Calculated properties

## BaTiGeO5 (space group C2/c), holes
HSE06+SOC results
highest power factor normalised by the relaxation time at 300 K: 22 ×10¹⁰ W/(m K² s)
highest power factor normalised by the relaxation time at 600 K: 26 ×10¹⁰ W/(m K² s)
highest power factor normalised by the relaxation time at 900 K: 26 ×10¹⁰ W/(m K² s)

## thallium(I) chromate (space group C2/m)
DFT-r2SCAN results
centre of the most intense infrared absorption band: 857 cm⁻¹
integrated intensity of the strongest infrared absorption band: 763 km/mol
infrared intensity sum: 3489 km/mol
highest longitudinal-optic (LO) polar mode frequency: 942 cm⁻¹

## Na2YbCdSb2 (space group Pmc21)
r2SCAN+SOC results
remark: The undoped crystal's own electrons and holes change the coefficient by 10 μV/K or more up to 10²¹ per cm³ at 300 K, up to 10²¹ at 600 K and up to 10²¹ at 900 K, and the second set's often at heavier doping and lower temperature too. Those values, of which some even have their sign reversed, hang on the overlap, and on giving electrons and holes the same relaxation time. r2SCAN can close a real gap. HSE06 gives these bands a gap of 0.68 eV; The holes are so heavy that they may hop rather than move in bands, which the calculation assumes
intrinsic a-axis thermopower at 300 K: -131 μV/K
intrinsic a-axis thermopower at 600 K: -119 μV/K
intrinsic a-axis thermopower at 900 K: -115 μV/K
thermoelectric power of the undoped crystal parallel to the b axis at 300 K: -112 μV/K
thermoelectric power of the undoped crystal parallel to the b axis at 600 K: -115 μV/K
thermoelectric power of the undoped crystal parallel to the b axis at 900 K: -118 μV/K

## Sr5CaS6 (space group C2/m), at 300 K
r2SCAN+rVV10 results
single-grain lattice thermal conductivity κl (a axis, 100 nm grain): 4.2 W/m·K
lattice thermal conductivity along the b axis within a single 100 nm grain: 3.9 W/m·K
lattice contribution to the thermal conductivity along c within one grain of size 100 nm: 4.3 W/m·K

## ScZr3F15 (space group R-3c)
DFT-r2SCAN results
average Sc vibrational frequency ωav: 307 cm⁻¹
average Zr vibrational frequency ωav: 252 cm⁻¹
average F vibrational frequency ωav: 309 cm⁻¹

## PtGeSe (space group Pca21)
DFT-r2SCAN results
effective longitudinal optical phonon frequency: 26 meV

## Hf4C3N (space group Pm-3m)
DFT-r2SCAN results
electrical resistivity at 300 K: 14.0 μΩ cm

## indium(III) sulfide (space group Cmc21)
r2SCAN+rVV10 results
pressure derivative of the highest mode frequency: 5.5 cm-1/GPa
−∂ln ν/∂ln V for the topmost phonon mode: 0.53
lowest mode Grüneisen parameter γi, excluding modes below 50 cm-1: 0.0
bulk modulus: 35 GPa
expt.: In2S3 (I41/amd): bulk modulus 57 GPa (powder, 300 K, synchrotron X-ray diffraction in a diamond anvil cell)

## Sc3ZrO6 (space group P21/m), at 600 K
DFT-r2SCAN results
remark: metallic, and in good metals electrons carry most of the heat; the lattice part leaves out scattering by electrons, so may be too high
single-grain lattice thermal conductivity κl (a axis, 100 nm grain): 3.0 W/m·K
lattice thermal conductivity along the b axis within a single 100 nm grain: 5.5 W/m·K
lattice contribution to the thermal conductivity along c within one grain of size 100 nm: 3.6 W/m·K

## PbZnF6 (space group R-3), at 300 K
DFT-r2SCAN results
κph: 4.2 W/m·K
κL (isotopically pure): 4.2 W/m·K
lattice thermal conductivity at a grain size of 100 nm: 3.3 W/m·K
lattice thermal diffusivity: 1.6 mm²/s
volumetric heat capacity at constant volume: 2.59 MJ/(m³ K)
heat-capacity-weighted anharmonic phonon linewidth as a percentage of frequency: 4.7

## Sr3Mg2Cu2Sb4 (space group P-3m1), n-type carriers
r2SCAN+SOC results
remark: The undoped crystal's own electrons and holes change the coefficient by 10 μV/K or more up to 10¹⁹ per cm³ at 600 K and up to 10²⁰ at 900 K, and the second set's often at heavier doping and lower temperature too. Those values, of which some even have their sign reversed, hang on the gap, and on giving electrons and holes the same relaxation time. r2SCAN usually makes a gap too narrow. HSE06 gives these bands a gap of 0.60 eV
highest power factor normalised by the relaxation time at 300 K: 13 ×10¹⁰ W/(m K² s)
highest power factor normalised by the relaxation time at 600 K: 37 ×10¹⁰ W/(m K² s)
highest power factor normalised by the relaxation time at 900 K: 66 ×10¹⁰ W/(m K² s)

## silver(I) fluoride (space group P63/mmc)
r2SCAN+SOC results
remark: The undoped crystal's own electrons and holes change the coefficient by 10 μV/K or more up to 10¹⁹ per cm³ at 300 K, up to 10²⁰ at 600 K and up to 10²¹ at 900 K, and the second set's often at heavier doping and lower temperature too. Those values, of which some even have their sign reversed, hang on the gap, and on giving electrons and holes the same relaxation time. r2SCAN usually makes a gap too narrow. HSE06 gives these bands a gap of 1.43 eV
ratio of electrical conductivity to relaxation time at 300 K without doping: 0.22 ×10¹⁸ per Ω m s
ratio of electrical conductivity to relaxation time at 600 K without doping: 2.3 ×10¹⁸ per Ω m s
ratio of electrical conductivity to relaxation time at 900 K without doping: 6.0 ×10¹⁸ per Ω m s